Task: estimate the DFT (r2SCAN) result for the (010) surface of Sr3Ga4O9 in P-1 (ending in O over Ga, from the bulk band edges).
Answer: EA 2.99 eV

Task: estimate the r2SCAN with HSE06 band edges result for O vacancy in CaTiTeO6 in P312 (in the growth that favours it most) (remark: further charges may be stable).
Answer: defect formation energy of the +2 charge state for EF at the valence band edge -2.62 eV, defect formation energy of the +1 charge state for EF at the valence band edge -0.32 eV and defect formation energy of the 0 charge state for EF at the valence band edge 1.77 eV

Task: estimate the hybrid DFT (HSE06) result for substitutional scandium on the silicon site adjacent to interstitial carbon in 4H-SiC (remark: Sc_Si–C_i(+3) can rearrange into a lower defect; Sc_Si–C_i(+3) may not be converged).
Answer: pair binding energy ((Sc_Si-C_i)[3+] formed from Sc_Si[0] + C_i[2+] + h⁺, isolated defects minus complex) 1.36 eV

Q: What does hybrid DFT (HSE06) give for PdNa2Cl4 (101) in P4/ncc (terminated by Cl over Cl, from the bulk band edges)?
A: The EA is 4.40 eV.

Q: What does DFT (r2SCAN) give for Co2Mo4C (110) in Fd-3m (terminated by Mo3Co2C over Co and, on the other side, terminated by Co over 2 Mo)?
A: The surface energy γ̄ (mean of top and bottom surfaces) is 2.99 J/m2 and the mean tensile surface stress averaged over in-plane directions is 2.5 N/m.

Q: What does r2SCAN with HSE06 band edges give for substitutional lithium on the zinc site in Zn2YLaAs2O2 in P4mm?
A: The (0/-) CTL above the VBM is 0.01 eV and the (0/-) CTL below the CBM is 1.56 eV.

Task: estimate the hybrid DFT (HSE06) result for the (101) surface of Te3SeO8 in P-1 (ending in O over O, Se, O, Te (out of Te2O), TeO (out of Te2O), 2 O, O, O and Te, from the bulk band edges).
Answer: VBM depth below vacuum 7.04 eV

Q: What does PBE0 give for C on O's site next to Lu on Hf's site in monoclinic HfO2 in P21/c?
A: The pair binding energy ((C_O-Lu_Hf)[3+] formed from C_O[4+] + Lu_Hf[-], isolated defects minus complex) is 1.09 eV, the pair binding energy ((C_O-Lu_Hf)[2+] formed from C_O[3+] + Lu_Hf[-], isolated defects minus complex) is 1.08 eV, the pair binding energy ((C_O-Lu_Hf)[0] formed from C_O[+] + Lu_Hf[-], isolated defects minus complex) is 0.53 eV and the pair binding energy ((C_O-Lu_Hf)[3-] formed from C_O[2-] + Lu_Hf[-], isolated defects minus complex) is -0.88 eV.

Q: What does DFT (r2SCAN) give for CdSiAs2 (100) in P-4m2 (terminated by a half layer of SiAs over CdAs)?
A: The work function Φ is 4.52 eV.

Task: estimate the DFT (r2SCAN) result for a dilute S solute in C54 TiGe2 in Fddd (remark: it replaces Ge).
Answer: enthalpy of solution at saturation 1.59 eV and ΔV on adding the solute -1.9 Å³ per solute atom

Q: What does DFT (r2SCAN) give for the (0001) surface of TmFe4B in P6/mmm (ending in 3 Fe over TmB2)?
A: The work function Φ is 4.71 eV.

Task: estimate the r2SCAN+U result for the (10-14) surface of GaCr(BO3)2 in R-3 (ending in 2 O over GaCrB2O2).
Answer: outward displacement of the outermost O atoms relative to the slab centre -0.03 Å

Q: What does r2SCAN+rVV10 give for the (110) surface of stannite Cu2ZnSiTe4 in I-42m (ending in half a plane of Cu2Te2 over ZnSiTe2)?
A: The outward displacement of the outermost Te atoms relative to the slab centre is 0.21 Å and the outward displacement of the outermost Cu atoms relative to the slab centre is -0.62 Å.

Q: What does hybrid DFT (HSE06) give for interstitial H in Ba4MgSi2N6 in Fddd?
A: The (+/-) CTL above the VBM is 1.48 eV and the (+/-) CTL below the CBM is 1.07 eV.

Q: What does r2SCAN with HSE06 band edges give for substitutional fluorine on the oxygen site in Zn2OS in I-42d?
A: The (+/0) CTL above the VBM is 2.53 eV and the (+/0) CTL below the CBM is 0.03 eV.

Task: estimate the r2SCAN+rVV10 with HSE06 band edges result for interstitial H in InAlTe3 in Cc (in the growth that favours it most).
Answer: ΔHf (EF = E_VBM + Eg/2) 1.42 eV

Task: estimate the DFT (r2SCAN) result for a configurationally random alloy of Ni0.367B0.633As in F-43m.
Answer: average sphere-integrated spin moment magnitude per Ni atom 0.10 μB

Task: estimate the hybrid DFT (HSE06) result for interstitial dysprosium in cubic Dy2O3.
Answer: zero-phonon line (ZPL) for hole capture at q = +2 3.98 eV, Franck–Condon shift for hole capture at charge +2 0.88 eV, average phonon energy for hole capture in charge state +2 50 meV, Huang–Rhys factor S (lower bound, hole capture, q = +2) 17.6, classical hole capture barrier from the configuration coordinate diagram (initial charge +2) 2.73 eV and emission peak energy for radiative hole capture in charge state +2 3.10 eV

Task: estimate the r2SCAN+rVV10 with HSE06 band edges result for a silver antisite on the copper site in Al2CuAgTe4 in I-42m (at the allowed chemical potentials that minimize its formation energy).
Answer: defect formation energy of the 0 charge state for EF at the valence band edge 0.17 eV

Q: What does r2SCAN+rVV10 give for HfS3 (010) in Cmcm (terminated by 2 S over Hf)?
A: The work of cleavage is 18.4 meV/Å^2 and the mean in-plane tensile surface stress is -0.1 N/m.

Task: estimate the DFT (r2SCAN) result for fcc Pt (110) (terminated by a half layer of Pt over Pt).
Answer: work function Φ 5.47 eV
In the lab, it shows a work function of 5.53 eV (single crystal, (110) face, from a critical review of measurements).

Q: What does r2SCAN+rVV10 with HSE06 band edges give for the cadmium vacancy in InCdPSe in R3m (at the allowed chemical potentials that minimize its formation energy) (remark: further charges may be stable)?
A: The ΔHf (EF = E_VBM + Eg/2) is 1.98 eV.

Task: estimate the hybrid DFT (HSE06) result for substitutional aluminum on the magnesium site in MgBi2O4 in C2/m.
Answer: (+/0) CTL above the VBM 3.22 eV and (+/0) CTL below the CBM 0.01 eV

Task: estimate the r2SCAN+rVV10 with HSE06 band edges result for substitutional magnesium on the gallium site in AlGaBaTe4 in P4/nbm (remark: further charges may be stable).
Answer: (0/-) CTL above the VBM 0.38 eV and (0/-) CTL below the CBM 1.29 eV